DFT results

rhombohedral ordered Hf0.5Ti0.5O2 (R-3m), under 15 GPa by MACE-MPA-0 (machine-learned potential) -> atomic volume 10 Å3/atom
Sc2InAlN4 (P2/m), +1.5% uniaxial strain along [001] by MACE-MPA-0 (machine-learned potential) -> atomic volume 11 Å3/atom
orthorhombic SrMgNi (Pnma) by PBE -> atomic volume 24 Å3/atom
trigonal ordered Hg0.5Zn0.5Se (P3m1) by PBE -> atomic volume 28 Å3/atom
Y2Hf2O5Se2 (I4/mmm), at 4 GPa by PET-OMAD-S (machine-learned potential) -> atomic volume 16 Å3/atom
MgCdS2 (P3m1), +0.5% uniaxial strain along [1-100] by PBE -> atomic volume 25 Å3/atom
monoclinic ordered Sc0.75In0.25N (C2/m) by PET-OMat-S+D3(BJ) (machine-learned potential) -> atomic volume 12 Å3/atom
monoclinic Pt3PdSi4 (Pm) by PBEsol -> atomic volume 15 Å3/atom
AgGaSeTe (Cm) by LDA -> atomic volume 22 Å3/atom
monoclinic In2GaAlN4 (Cm) by r2SCAN -> atomic volume 13 Å3/atom
Na2Mg2CS (P4mm), +0.75% biaxial strain in the (001) plane by SevenNet-l3i5 (machine-learned potential) -> atomic volume 18 Å3/atom
Ca2TiGeN4 (I-4), -3% uniaxial strain along [100] by PBEsol -> atomic volume 14 Å3/atom
monoclinic Ba2SrTi3O9 (Cm), biaxially strained by +1% in the (001) plane by r2SCAN -> atomic volume 13 Å3/atom
tetragonal Ta2HfC3 (I4/mmm) by PBEsol -> atomic volume 11 Å3/atom
monoclinic SnCl4 (P2/c) by vdW-DF-cx -> atomic volume 26 Å3/atom
hexagonal Ti4AlC2Sn (P-6m2) by PET-OMat-S (machine-learned potential) -> atomic volume 15 Å3/atom
tetragonal AgLiCuS2 (I-4m2), under 4 GPa by PET-OMat-S (machine-learned potential) -> atomic volume 16 Å3/atom
Sc2MnSe4 (Fd-3m), -3% uniaxial strain along [001] by SevenNet-l3i5 (machine-learned potential) -> atomic volume 25 Å3/atom
rhombohedral CrMoN2 (R-3m) by PBEsol (remark: not the ground state) -> atomic volume 9 Å3/atom
breithauptite (NiSb) (P6_3/mmc) by PBEsol -> atomic volume 17 Å3/atom [experiment: volume = 17.28 Å³/atom (diffraction)]
rhombohedral PtRu3 (R-3m) by SevenNet-l3i5 (machine-learned potential) -> atomic volume 14 Å3/atom
orthorhombic NdNi5Hg (Pnma) by PBE -> atomic volume 15 Å3/atom
hexagonal Li3Gd2Os (P6_3/mmc) by PBE+U -> atomic volume 20 Å3/atom
orthorhombic BaZnF4 (Cmc2_1), uniaxial strain ∥ [100]: +0.5% by PBEsol -> atomic volume 15 Å3/atom [experiment: unstrained BaZnF4 (Cmc21): volume = 14.93 Å³/atom (290 K, diffraction)]